According to r2SCAN, MgHg3Ge2Se8 (space group C2) (+0.8% biaxial strain in the (001) plane) has a CBM effective mass of 0.11 m0. At the PBE level, TbCoSn (space group Pnma) shows an atomic volume of 20.5 Å³/atom. At the PET-MAD-S 1.6 (machine-learned potential) level, Cd2 Pb1 S1 Se2 (space group P-3m1) shows a formation enthalpy of -0.67 eV/atom. According to rVV10, MoReTe4 (space group P-6m2) has a magnetic moment per atom of 0.09 μB/atom. At the r2SCAN level, Al2 Cu5 Pt1 (space group R-3m) (at 4 GPa) shows a unit-cell parameter a of 4.110 Å, a length of lattice vector c of 20.17 Å, a calculated density of 9.566 g/cc, an average nearest-neighbour interatomic distance of 2.454 Å, a distance from aluminum to the closest atom in its first coordination shell of 2.457 Å and a maximum distance from Al to its first-shell neighbors of 2.954 Å. According to SevenNet-l3i5+D3(BJ) (machine-learned potential), tungstenite (WS2) (space group P6_3/mmc) has an atomic volume of 17.5 Å³/atom. In the lab, WS2 (P63/mmc) shows a volume of 17.68 Å³/atom (diffraction). According to MACE-MPA-0 (machine-learned potential), CoAgCu3 (space group Imm2) (remark: without LO-TO splitting) has a top zone-centre optical mode of 216 cm^-1. According to PBE, ordered Hf0.75Ti0.25S2 (space group Pmm2) has a calculated band gap of 0.77 eV.